## Nb1 Pt4 Se8 Te2 [#156], under 1 GPa
rVV10 results
atomic volume: 23 Å³/atom

## In2Ge2O7 [Fd-3m], +0.75% biaxial strain in the (111) plane
GGA-PBEsol results
atomic volume: 11 Å³/atom
measured: unstrained In2Ge2O7 (C2/m): volume = 12.54 Å³/atom (diffraction)

## TbRu2GeC [Cmcm]
GGA-PBEsol results
atomic volume: 15 Å³/atom

## Ge1 O4 Ti1 [#12]
GGA-PBEsol results
atomic volume: 11 Å³/atom

## bcc Cr, ε_biax = -0.5% in the (001) plane
PET-MAD-S 1.6 (machine-learned potential) results
atomic volume: 11 Å³/atom
measured: unstrained Cr (Im-3m): volume = 11.99 Å³/atom (diffraction)

## Al1 Mo5 W4 [#123]
r²SCAN results
atomic volume: 16 Å³/atom

## TbMnSb2 [P4/nmm]
r²SCAN results
remark: doubtful: the cell isn't fully relaxed
atomic volume: 25 Å³/atom

## V3Co7 [C2/m]
PET-OMAD-S (machine-learned potential) results
atomic volume: 11 Å³/atom

## Al2 As4 In3 Sb1 [#160]
SevenNet-l3i5 (machine-learned potential) results
atomic volume: 29 Å³/atom

## S8 Sn3 Ta1 [#164]
r2SCAN+D3(BJ) results
atomic volume: 22 Å³/atom

## Ca2 H1 P1 [#129]
HSE results
atomic volume: 19 Å³/atom

## O9 Sc2 Sr3 Zr1 [#164]
SevenNet-0 (machine-learned potential) results
atomic volume: 14 Å³/atom